DFT results

Task: estimate the PBEsol result for the niobium nitride NbN (space group No. 109).
Answer: bulk modulus B 339 GPa
Measurements on NbN (hexagonal epsilon-NbN, P63/mmc) find a bulk modulus of 360 GPa (powder, synchrotron XRD in diamond-anvil cell).

Q: What does PW91 give for ZnTiIr2 (space group Fm-3m) (remark: doubtful)?
A: The N(E) within ~0.2 eV of E_F is 0.107 states/eV per atom.

Q: What does PET-OMat-S (machine-learned potential) give for the ruthenium nickel silicide RuNi2Si6 (space group No. 164)?
A: The bulk modulus B is 152 GPa.

Task: estimate the r2SCAN result for the chromium silver oxide Cr2AgO4 (space group No. 227).
Answer: largest local spin magnetic moment μ_spin 2.770 μ_B

Task: estimate the PET-MAD-S 1.6 (machine-learned potential) result for Li2InAlTe4 (space group I-4).
Answer: heat of formation -0.84 eV/atom

Q: What does PET-OMat-S (machine-learned potential) give for intermetallic Fe2Co2PtNi7 (space group No. 25) ((001) in-plane biaxial strain of +3%)?
A: The atomic volume is 11.6 Å^3/atom.

Q: What does MACE-MPA-0 (machine-learned potential) give for the magnesium tin zinc oxide MgSn2ZnO4 (space group No. 6)?
A: The bulk modulus B is 44 GPa.

Q: What does r2SCAN+D3(BJ) give for ordered Cd0.5Zn0.5Se (space group No. 156) (remark: doubtful: it includes the strain energy of another functional's geometry)?
A: The ΔE (vs. Pmc21 phase) is 19.04 meV/atom.